| formula | symmetry | case | theory | remark | result | measured |
|---|---|---|---|---|---|---|
| NiCu<sub>2</sub>Al | P2/m | - | DFT-PBE | - | lowest zone-centre optic mode frequency (negative when imaginary) 91.67 cm^-1 | - |
| SiC | P3m1 | +1.5% biaxial strain in the (0001) plane | DFT-PBEsol | - | elastic tensor component C<sub>33</sub> 479.0 GPa; elastic tensor component C<sub>44</sub> 130.0 GPa; E<sub>strained</sub> − E<sub>unstrained</sub> 7.814 meV per atom; average of the two in-plane principal stresses (tension taken as positive) 7.818 GPa; VRH Poisson's ratio 0.161; v<sub>L</sub> (polycrystal) 11.55 km/s | unstrained SiC (phase not stated): Poisson's ratio = 0.19 (ceramic, sintered), longitudinal speed of sound = 12000 m/s (ceramic, sintered, typical value) |
| magnesite (MgCO<sub>3</sub>) | R-3c | +0.5% biaxial strain in the (0001) plane | DFT-PBEsol | - | lowest zone-centre optic mode frequency (negative when imaginary) 212.8 cm^-1; average lattice thermal conductivity at 300 K 15.53 W m⁻¹ K⁻¹; 300 K lattice thermal conductivity (LTC) transverse to the c axis 15.62 W m⁻¹ K⁻¹; lattice thermal conductivity parallel to c (300 K) 15.35 W m⁻¹ K⁻¹; average lattice thermal conductivity of the isotopically pure crystal at 300 K 15.89 W m⁻¹ K⁻¹ | MgCO3 (R-3c): thermal conductivity = 7.95 W/(m K) (polycrystal, 99% dense, 308 K, measured on a machined disk); unstrained MgCO3 (R-3c): thermal conductivity = 7.32 W/(m K) (polycrystal, 99% dense, 308 K, steady state); unstrained MgCO3 (magnesite, R-3c): thermal conductivity = 5.83 W/(m K) (polycrystal, 298 K) |
| L12 YPt3 | Pm-3m | +2% biaxial strain in the (001) plane | DFT-PBE | - | cell volume per atom 17.8 A^3/atom | unstrained YPt3 (Pm-3m): volume = 16.84 Å³/atom (diffraction) |
| NaLiCl2 | P4/mmm | - | DFT-PBE | - | cell volume per atom 20.4 A^3/atom | - |
| rock-salt RbF | Fm-3m | - | rSCAN | - | electron effective mass 0.48 m0 | - |
| defect chalcopyrite HgAl<sub>2</sub>Te<sub>4</sub> | - | - | DFT-PBEsol | doubtful | electron effective mass 0.27 m0 | - |
| CrMo3 | Fm-3m | - | LAK | - | E<sub>f</sub> 0.21 eV per atom | - |
| ordered K<sub>0.75</sub>Li<sub>1.25</sub>S | P-43m | - | PET-OMAD-S (machine-learned potential) | doubtful: the cell and its end members may not have kept one structure | energy relative to the composition-weighted average of Li<sub>2</sub>S and K<sub>2</sub>S in their Fm-3m forms 218.6 meV per atom | - |
| hexagonal Li<sub>3</sub>Sb | - | - | PET-MAD-S 1.6 (machine-learned potential) | - | cell volume per atom 19.6 A^3/atom | volume = 19.88 Å³/atom (diffraction) |
| ordered Zr<sub>0.5</sub>Ti<sub>0.5</sub>C | P4/mmm | - | DFT-PBE | - | D(E) averaged from about 0.4 eV below to about 0.4 eV above E<sub>F</sub> 0.170 states/eV per atom; energy relative to the composition-weighted average of ZrC and TiC in their Fm-3m forms 87.19 meV per atom | - |
| ZrHf2C3 | Immm | - | PET-OMAD-S (machine-learned potential) | - | Hill-averaged shear modulus G<sub>H</sub> 151.7 GPa; Hill Young's modulus E<sub>H</sub> 371.1 GPa; VRH Poisson's ratio 0.223; v<sub>L</sub> (polycrystal) 6.278 km/s; transverse sound velocity v<sub>t</sub> of the polycrystalline aggregate 3.747 km/s; θ<sub>D</sub>^el 533.4 K | - |
| HfNbC2 | P4/mmm | - | DFT-PBEsol | doubtful | energy relative to the composition-weighted average of HfC and NbC in their Fm-3m forms -6.973 meV per atom | - |
| Li<sub>2</sub>O | Fm-3m | +1.2% biaxial strain in the (111) plane | DFT-PBEsol | - | a-axis length 4.612 angstrom; density 2.023 g/cc; mean nearest-neighbour distance 1.974 angstrom; minimum distance from O to its nearest neighbors 1.974 angstrom; longest O–neighbour distance in the first coordination sphere 2.005 angstrom; out-of-plane strain ε<sub>⊥</sub> for the (111) orientation -0.659 % | unstrained Li2O (Fm-3m): a = 4.57 Å (room temperature or extrapolated to static limit); unstrained Li2O (cubic, Fm-3m): density = 2.02 g/cm³ (298 K) |
| Al3InP4 | P-43m | - | DFT-PBEsol | - | v<sub>L</sub> (polycrystal) 6.674 km/s; transverse sound velocity v<sub>t</sub> of the polycrystalline aggregate 3.675 km/s; θ<sub>D</sub>^el 438.1 K | - |
| SnGeSi<sub>4</sub> | I-4m2 | - | DFT-PBEsol | - | a-axis length 3.989 angstrom; lattice constant c 17.01 angstrom; density 3.725 g/cc; mean nearest-neighbour distance 2.413 angstrom; minimum distance from Sn to its nearest neighbors 2.550 angstrom; longest Sn–neighbour distance in the first coordination sphere 2.550 angstrom | - |